First-principles data

According to DFT-r2SCAN, tetragonal MgPbBi<sub>2</sub> (P4/mmm) (remark: doubtful: it includes the strain energy of another functional's geometry) has a formation energy of 0.01 eV per atom.

At the DFT-HSE06 level, monoclinic ordered Pd<sub>3</sub>Se<sub>0.5</sub>S<sub>0.5</sub> (C2/m) (2 + 2 superlattice) shows a formation energy of -0.37 eV per atom.

At the DFT-HSE06 level, tetragonal Ti<sub>2</sub>Ni (I4/mmm) shows a formation energy of -0.27 eV per atom. Experiment gives Ti2Ni (Fd-3m) a formation enthalpy of -75.9 kJ/mol (solution calorimetry in liquid Al).

At the rVV10 level, O1-NiO2 (P-3m1) shows a formation energy of -0.87 eV per atom.

According to TM, cubic TaCo<sub>2</sub> (Fd-3m) has a formation energy of -0.21 eV per atom.

According to DFT-r2SCAN, YbPtSb (F-43m) has a formation energy of -1.11 eV per atom.

At the MACE-MPA-0 (machine-learned potential) level, MnCo6Pt (Pmm2) shows a formation energy of 0.01 eV per atom.

According to DFT-r2SCAN, rhombohedral W<sub>2</sub>Pd<sub>4</sub>CdAu (R-3m) (2 + 2 superlattice) has a formation energy of -0.01 eV per atom.

At the vdW-DF3-opt1 level, SrPt3B (P4mm) (remark: doubtful: it includes the strain energy of another functional's geometry) shows a formation energy of -0.64 eV per atom.

According to AM05, monoclinic ordered KRhSe<sub>0.5</sub>S<sub>1.5</sub> (Cm) (remark: doubtful: it includes the strain energy of another functional's geometry) has a formation energy of -0.71 eV per atom.

At the DFT-PBEsol level, YSn (Cmcm) shows a formation energy of -0.85 eV per atom.

At the vdW-DF level, orthorhombic ordered Cu<sub>2</sub>GeSe<sub>1.5</sub>S<sub>1.5</sub> (Pmm2) (1 + 1 superlattice) (remark: doubtful: it includes the strain energy of another functional's geometry) shows a formation energy of -0.26 eV per atom.